beta-Ga2Se3 / r2SCAN+D3 / average volume per atom: 24.6 Å³/atom; vs expt.: volume = 24.56 Å³/atom (diffraction)
rubidium chromium telluride (RbCrTe3) (P63/mmc) / PBE / average volume per atom: 33.9 Å³/atom
barium cadmium uranium oxide (Ba2CdUO6) (Fm-3m) / r²SCAN / average volume per atom: 16.2 Å³/atom
iron iridium phosphide (Fe3IrP2) (Pmc21) / r²SCAN / average volume per atom: 11.5 Å³/atom
cesium lithium platinum selenide (CsLiPtSe3) (P21/m) / vdW-DF-cx / average volume per atom: 25.4 Å³/atom
scandium cobalt silicide (ScCoSi3) (Cmmm) / r²SCAN / average volume per atom: 15.1 Å³/atom
rubidium manganese copper phosphide (Rb3Mn4CuP4) (I4/mmm) / r²SCAN / average volume per atom: 23.0 Å³/atom
AgP4Br (P-1) / r²SCAN / average volume per atom: 23.0 Å³/atom
HoMgGa intermetallic (P-62m) / r²SCAN / average volume per atom: 22.0 Å³/atom
GdReO4Br2 (I-4m2) / r2SCAN+rVV10 / average volume per atom: 22.6 Å³/atom
Sr2Au(PO4)2 (C2/m) / r²SCAN / average volume per atom: 14.9 Å³/atom
Sc2Al3F15 (P-6m2) / r²SCAN / average volume per atom: 17.9 Å³/atom
KY(CO3)2 (R-3) / r2SCAN+rVV10 / average volume per atom: 13.7 Å³/atom
strontium calcium molybdenum oxide (SrCa2MoO6) (P21/c) / r²SCAN / average volume per atom: 13.6 Å³/atom
NaMoF4 (P-1) / r²SCAN / average volume per atom: 13.2 Å³/atom
manganese chromium oxide (Mn3CrO8) (P2/m) / r2SCAN+U / average volume per atom: 9.3 Å³/atom
NaRuWO6 (R3) / r2SCAN+rVV10 / average volume per atom: 11.8 Å³/atom
Co2OF3 (P21) / r2SCAN+U / average volume per atom: 11.0 Å³/atom
thallium bismuth telluride (Tl3BiTe3) (Cc) / r2SCAN+rVV10 / average volume per atom: 33.8 Å³/atom
lutetium cobalt osmium silicide (Lu2Co3OsSi4) (P-4m2) / r²SCAN / average volume per atom: 14.7 Å³/atom
Cs4PdSn4 (C2/c) / PBE / average volume per atom: 43.9 Å³/atom
cesium silver copper chloride (Cs2AgCuCl5) (P4/mmm) / r2SCAN+rVV10 / average volume per atom: 28.7 Å³/atom
zinc manganese oxide (Zn2MnO3) (Cmc21) / r²SCAN / average volume per atom: 12.2 Å³/atom
LaCrC2 (Cc) / r²SCAN / average volume per atom: 14.8 Å³/atom